Simulation summary

cubic Na3Li (Fm-3m, cubic) was studied in PET-OMAD-S (machine-learned potential), where its volume equals 32.2 Å³/atom.

trigonal BeZnSeTe (P3m1, trigonal) (+0.75% (0001) biaxial strain) was studied in DFT (LDA), where its volume equals 21.6 Å³/atom.

TiWHfC (P-6m2) was studied in DFT-PBEsol, where its volume equals 14.6 Å³/atom.

tetragonal K2HF (P4/mmm, tetragonal) was studied in DFT-PBE, where its volume equals 21.1 Å³/atom.

Within PW91, O3-NaScO2 (+2% (0001) biaxial strain) is found to have a volume of 12.4 Å³/atom. Experiment gives unstrained NaScO2 (R-3m) a volume of 11.77 Å³/atom (diffraction).

tetragonal RuIrCuAl (P4mm, tetragonal) was studied in PET-OMat-S (machine-learned potential), where its volume equals 13.5 Å³/atom.

rock-salt SrS (Fm-3m, cubic) (uniaxially strained by +2.4% along [111]) was studied in PET-OMAD-S (machine-learned potential), where its volume equals 26.9 Å³/atom. In experiments on unstrained SrS (Fm-3m), the volume is 27.14 Å³/atom (diffraction).

L12 ZrIr3 (Pm-3m, cubic) (-1.5% (001) biaxial strain) was studied in revPBE, where its volume equals 15.7 Å³/atom. Experiment gives unstrained ZrIr3 (Pm-3m) a volume of 15.29 Å³/atom (diffraction).

Within DFT-PBEsol, GaN is found to have a volume of 11.4 Å³/atom. Experimentally, it has a volume of 11.52 Å³/atom (diffraction).

Within PBEsol+D3(BJ), cubic BN (F-43m, cubic) is found to have a volume of 5.9 Å³/atom. In the lab, it shows a volume of 5.91 Å³/atom (diffraction).

CaF2 (Fm-3m) was studied in PBE+D3, where its volume equals 14.0 Å³/atom. As measured, CaF2 (Fm-3m) has a volume of 13.59 Å³/atom (diffraction).

Within DFT-PBEsol, tetragonal B3N2As (I-4m2, tetragonal) (uniaxially strained by -1% along [100]) is found to have a volume of 8.1 Å³/atom.